DFT results

Within DFT (r2SCAN), tetragonal CrIr₄Rh₂Pd (No. 115) is found to have a density of states within about 0.2 eV of the Fermi level of 0.901 states/eV per atom, a spin polarisation near the Fermi level of 16.33 % and a largest spin moment on one atom of 2.192 μB.
cubic HfAu₄Zn (No. 216) (fixed HfCu₄Zn cell) was studied in DFT (PBEsol), where its density of states within about 0.2 eV of the Fermi level equals 0.209 states/eV per atom, its shear modulus (Hill average) equals 151.4 GPa, its Young's modulus (Hill average) equals 420.9 GPa, its elastic constant C11 equals 752.6 GPa, its elastic constant C12 equals 580.2 GPa and its elastic constant C44 equals 220.7 GPa.
Within DFT (PBEsol), orthorhombic VPt₃ (No. 59) is found to have a density of states within about 0.2 eV of the Fermi level of 0.890 states/eV per atom, a shear modulus (Hill average) of 93.82 GPa, a Young's modulus (Hill average) of 253.4 GPa, an energy relative to the Pm-3m structure of -29.19 meV/atom, a Poisson's ratio (Hill average) of 0.350 and a longitudinal speed of sound in a polycrystal of 4.712 km/s.
Within DFT (PBEsol), rhombohedral CsReCl₆ (No. 166) (pressurized to 1 GPa) is found to have a density of states within about 0.2 eV of the Fermi level of 0.550 states/eV per atom, a spin polarisation near the Fermi level of 98.97 % and a largest spin moment on one atom of 1.093 μB.
monoclinic Sn₂TiTe₆ (No. 12) was studied in r2SCAN+D3(BJ), where its density of states within about 0.2 eV of the Fermi level equals 0.567 states/eV per atom.
tetragonal WMn₂Ge (No. 123) (ε_biax = +0.75% in the (001) plane) was studied in DFT (PBEsol), where its density of states within about 0.2 eV of the Fermi level equals 0.454 states/eV per atom, its mean Fermi velocity equals 3.363 10⁵ m/s, its energy relative to the unstrained cell equals 2.023 meV/atom and its mean in-plane stress, positive in tension equals 3.408 GPa.
Au3TaTe4 (P-42m) (+2% biaxial strain in the (001) plane, other dimensions held) was studied in optB88-vdW, where its density of states within about 0.2 eV of the Fermi level equals 0.107 states/eV per atom.
Within WC, rhombohedral Au (No. 166) is found to have a density of states within about 0.2 eV of the Fermi level of 0.296 states/eV per atom and a mean Fermi velocity of 12.64 10⁵ m/s.
Within DFT (LDA), D022 NbAl₃ is found to have a density of states within about 0.2 eV of the Fermi level of 0.160 states/eV per atom and a mean Fermi velocity of 2.960 10⁵ m/s.
tetragonal Ti₂MoPt (No. 123) was studied in revTPSS, where its density of states within about 0.2 eV of the Fermi level equals 0.725 states/eV per atom.
Within DFT (LDA), tetragonal Mn₂B (No. 140) (pressurized to 8 GPa) is found to have a density of states within about 0.2 eV of the Fermi level of 0.788 states/eV per atom.
Within AM05, rhombohedral RuNiF₆ (No. 148) (fixed FeNiF₆ cell) is found to have a density of states within about 0.2 eV of the Fermi level of 0.525 states/eV per atom, a spin polarisation near the Fermi level of -98.34 % and a largest spin moment on one atom of 1.639 μB.
cubic Mn₃Ge (No. 221) ([001]–[110] shear strain: +3%) was studied in DFT (PBEsol), where its density of states within about 0.2 eV of the Fermi level equals 1.130 states/eV per atom, its mean Fermi velocity equals 1.846 10⁵ m/s, its spin polarisation near the Fermi level equals 62.10 %, its largest spin moment on one atom equals 1.670 μB, its energy relative to the unstrained cell equals 4.634 meV/atom and its shear stress equals 4.218 GPa. In the lab, unstrained Mn3Ge (hexagonal, breathing kagome, P63/mmc) shows an ordered moment of 2.2 μB (for Mn, 10 K, polarized neutron diffraction).
orthorhombic LaIrGa₂ (No. 63) was studied in optB88-vdW, where its density of states within about 0.2 eV of the Fermi level equals 0.649 states/eV per atom.
orthorhombic BaAgPbGa₂ (No. 44) was studied in rMS-RPBEl, where its density of states within about 0.2 eV of the Fermi level equals 0.424 states/eV per atom.
Within DFT (r2SCAN), tetragonal SrAg₄Sb₄ (No. 87) is found to have a density of states within about 0.2 eV of the Fermi level of 0.251 states/eV per atom.
rhombohedral Sc₄Ir₃ (No. 166) (ε_[112̄0] = +1%, uniaxial) was studied in DFT (PBEsol), where its density of states within about 0.2 eV of the Fermi level equals 0.578 states/eV per atom, its energy relative to the unstrained cell equals 0.792 meV/atom and its uniaxial stress, positive in tension equals 1.359 GPa.
Within DFT (PBEsol), orthorhombic RuCo₂GeSi₂ (No. 38) (+2% strain along [001], no Poisson relaxation) (remark: doubtful: the average over energy may be far from the value at the Fermi level itself, and can even change the other way) is found to have a density of states within about 0.2 eV of the Fermi level of 0.588 states/eV per atom.
Within DFT (LDA), orthorhombic Pt₂Co₅Cu (No. 65) is found to have a density of states within about 0.2 eV of the Fermi level of 1.179 states/eV per atom, a spin polarisation near the Fermi level of -64.62 %, a largest spin moment on one atom of 1.612 μB, a magnetocrystalline anisotropy (positive for an easy axis) of 0.734 meV/atom, a magnetocrystalline anisotropy per volume (positive for an easy axis) of 10.26 MJ/m³ and an orbital moment of the most magnetic element of 0.074 μB.
beta-MoGe2 (I4/mmm) (+1.6% uniaxial strain along [110]) was studied in DFT (PBEsol), where its density of states within about 0.2 eV of the Fermi level equals 0.223 states/eV per atom, its mean Fermi velocity equals 3.933 10⁵ m/s, its energy relative to the unstrained cell equals 4.115 meV/atom and its uniaxial stress, positive in tension equals 5.637 GPa.
Fe2Co (P-3m1) (+1.2% biaxial strain in the (0001) plane) was studied in DFT (PBEsol), where its density of states within about 0.2 eV of the Fermi level equals 0.685 states/eV per atom, its mean Fermi velocity equals 3.987 10⁵ m/s, its spin polarisation near the Fermi level equals -46.48 %, its largest spin moment on one atom equals 2.522 μB, its magnetocrystalline anisotropy (positive for an easy axis) equals 0.061 meV/atom and its magnetocrystalline anisotropy per volume (positive for an easy axis) equals 0.875 MJ/m³.
hexagonal Zr₄O₂SbS (No. 187) was studied in HISS, where its density of states within about 0.2 eV of the Fermi level equals 0.375 states/eV per atom.
BaPdMnGa (R3m) was studied in optPBE-vdW, where its density of states within about 0.2 eV of the Fermi level equals 0.793 states/eV per atom, its mean Fermi velocity equals 2.452 10⁵ m/s, its spin polarisation near the Fermi level equals -38.62 % and its largest spin moment on one atom equals 3.507 μB.
Ga3AlBSb5 (R3m) was studied in DFT (r2SCAN), where its density of states within about 0.2 eV of the Fermi level equals 0.030 states/eV per atom.
orthorhombic NiCuAl (No. 74) (pressurized to 1.5 GPa) was studied in DFT (PBEsol), where its density of states within about 0.2 eV of the Fermi level equals 0.497 states/eV per atom.
Within hybrid DFT (HSE06), monoclinic Co₄Pt₃Mn₂ (No. 12) (-3.6% biaxial strain parallel to (001), zero out-of-plane strain) is found to have a density of states within about 0.2 eV of the Fermi level of 0.303 states/eV per atom, a spin polarisation near the Fermi level of -30.67 % and a largest spin moment on one atom of 3.771 μB.
Within PBEsol+SOC, MoIr3Co2 (P-6m2) is found to have a density of states within about 0.2 eV of the Fermi level of 0.956 states/eV per atom, a largest spin moment on one atom of 1.647 μB and a largest orbital moment on one atom, in size of 0.108 μB.
Within DFT (LDA), tetragonal Ti₂Rh (No. 139) (ε_[001] = -1.5%, uniaxial) is found to have a density of states within about 0.2 eV of the Fermi level of 0.520 states/eV per atom and a mean Fermi velocity of 3.862 10⁵ m/s.
ScNi2Al5 (Immm) was studied in DFT (PBEsol), where its density of states within about 0.2 eV of the Fermi level equals 0.328 states/eV per atom.
Within AM05, Ga3AsSb2 (Cm) is found to have a density of states within about 0.2 eV of the Fermi level of 0.376 states/eV per atom.
Within DFT (PBEsol), orthorhombic Sc₂CuGa₂ (No. 38) is found to have a density of states within about 0.2 eV of the Fermi level of 0.731 states/eV per atom.
Within DFT (PBEsol), hexagonal Y₂NbCu₆ (No. 191) is found to have a density of states within about 0.2 eV of the Fermi level of 0.640 states/eV per atom, a shear modulus (Hill average) of 44.00 GPa, a Young's modulus (Hill average) of 116.8 GPa, an elastic constant C11 of 200.8 GPa, an elastic constant C12 of 109.6 GPa and an elastic constant C13 of 73.93 GPa.